DFT results

HSE12s predicts that CsIO3 (cesium iodate) (Pmn2_1, #31) has a computed smallest direct gap of 4.578 eV. Experimentally, CsIO3 (R3m) has a band gap of 4.2 eV (powder).
r2SCAN meta-GGA predicts that a (11-20)-oriented surface of LiMgH3 (R-3, #148) (film 7.4 angstroms in thickness) has a computed smallest direct gap of 4.082 eV.
HSE06 hybrid DFT gives the (100) surface of NaSr3Sb2H (Immm) (4.7 Å film) a computed smallest direct gap of 1.416 eV.
HSE03 gives the (110) surface of Mg2CdN2 (I4/mmm) (4.4 Å film) a computed smallest direct gap of 1.274 eV.
HSE06 hybrid DFT gives a (1 1 0)-oriented surface of PbBrI (Pnma, #62) (film 10.0 angstroms in thickness) a computed smallest direct gap of 3.505 eV.
GGA-PBEsol predicts that a (1 0 0)-oriented surface of Ag2AuVS4 (I-42m, #121) (film 8.3 angstroms in thickness) has a computed smallest direct gap of 0.153 eV.
HISS predicts that Ge6SnSe8 (R-3, #148) has a computed smallest direct gap of 1.082 eV and a hole mass (harmonic mean over directions) of 0.939 m_e.
HSE06 hybrid DFT gives a (100) film of CsRbCaCl4 (thickness ~8 Å, Sr replacing the outermost Ca atoms) a computed smallest direct gap of 5.704 eV.
HSE06 hybrid DFT predicts that a (0 1 0)-oriented surface of Y2ScIn3Se6 (C2/m, #12) (film 18.0 angstroms in thickness) has a computed smallest direct gap of 1.432 eV.
HISS+SOC predicts that a (0 1 0)-oriented surface of Ag2SiSe3 (P2_1/c, #14) (film 3.4 angstroms in thickness) has a computed smallest direct gap of 3.236 eV.
r2SCAN meta-GGA gives a (010) film of MgCdS2 (about 13 Å thick, with Zn for the outermost Mg) a computed smallest direct gap of 0.710 eV.
DFT-LDA predicts that a (1 0 0)-oriented surface of KAg2VO4 (I-42m, #121) (film 14.5 angstroms in thickness) has a computed smallest direct gap of 1.133 eV.
HSEsol gives a sheet of PoHgSe2 (C2/m, #12) (number of layers: 1) a computed smallest direct gap of 2.186 eV.
HSE03 predicts that a (1 0 0)-oriented surface of Pb4SnTe5 (Immm, #71) (film 6.8 angstroms in thickness) (remark: doubtful: the gap is so narrow that the bands may be crossed or inverted) has a computed smallest direct gap of 0.099 eV. In experiments on Pb0.8Sn0.2Te (alloy, Fm-3m), the band gap is 0.21 eV (300 K, p-type, electrolyte contact, near-surface region, capacitance-voltage extrapolation).
HISS predicts that BiTaO4 (bismuth tantalate) (Cm, #8) has a computed smallest direct gap of 5.415 eV. Experiment gives BiTaO4 (P-1) a band gap of 2.77 eV (powder, UV-visible diffuse reflectance).
HISS gives a (0 1 0)-oriented surface of Sn3GeSi2 (Cm, #8) (film thickness: 8.5 Å, termination: H) a computed smallest direct gap of 1.859 eV.
HSE06 hybrid DFT gives CdHgSSe (P3m1) a computed smallest direct gap of 0.705 eV.
HISS predicts that the (110) surface of AgCl (P42/mnm) (17.5 Å film) (remark: doubtful: the cells may differ in a second way, such as a distortion that only some of them made, so their differences needn't come from the stated change) has a computed smallest direct gap of 3.573 eV. As measured, bulk AgCl (Fm-3m) has a smallest direct gap of 5.15 eV (single crystal, direct transition at zone centre).
r²SCAN+rVV10+SOC predicts that a (1 0 0)-oriented surface of Tl2HSBr (P2_1/m, #11) (film 12.0 angstroms in thickness) has a computed smallest direct gap of 2.262 eV.
HSE06 hybrid DFT predicts that Ti2Pd2AlSb (I-42d, #122) has a computed smallest direct gap of 0.876 eV.
GGA-PBEsol gives HfZr2SiC4 (P3m1, #156) a computed smallest direct gap of 0.879 eV.
r²SCAN+D3(BJ) gives the (010) surface of InAl3As3Sb (Cm) (10.4 Å film) a computed smallest direct gap of 1.407 eV.
HSE12 predicts that CuIn2AsTe2 (I-4m2) has a computed smallest direct gap of 0.888 eV.
DFT-LDA predicts that a (0 1 0)-oriented surface of SnSi8C (Cm, #8) (film 3.7 angstroms in thickness) has a computed smallest direct gap of 1.029 eV.
HSEsol predicts that MgCuAs (P6_3mc, #186) has a computed smallest direct gap of 0.322 eV.
HSE06 hybrid DFT predicts that a (11-20)-oriented surface of Ba2PdSe (R-3m, #166) (film 9.1 angstroms in thickness) has a computed smallest direct gap of 1.050 eV.
GGA-PBEsol predicts that a (1 0 0)-oriented surface of Ca3HfZr2N6 (C2/m, #12) (film 21.1 angstroms in thickness) has a computed smallest direct gap of 0.362 eV.
SCAN+rVV10 gives a (1 0 0)-oriented surface of SrSnS2 (P2_1/m, #11) (film 8.4 angstroms in thickness) a computed smallest direct gap of 1.602 eV.
HSE06 hybrid DFT gives BaSnO3 (barium stannate) (C2/c, #15) a computed smallest direct gap of 4.166 eV. Measurements on BaSnO3 (cubic perovskite, Pm-3m) find a smallest direct gap of 3.57 eV (single crystal, 300 K, STEM-EELS).
HSE06 hybrid DFT predicts that a (1 0 0)-oriented surface of NaAg2Cl3 (I4/mmm, #139) (film 3.9 angstroms in thickness) has a computed smallest direct gap of 3.711 eV.
HSEsol gives a sheet of ScOBr (Pmmn) (1 layer) a computed smallest direct gap of 4.916 eV and a hole mass (harmonic mean over directions) of 1.028 m_e.
HSE06 hybrid DFT predicts that a (1 1 0)-oriented surface of ScCuSe2 (C2/m, #12) (film 11.1 angstroms in thickness) has a computed smallest direct gap of 2.187 eV.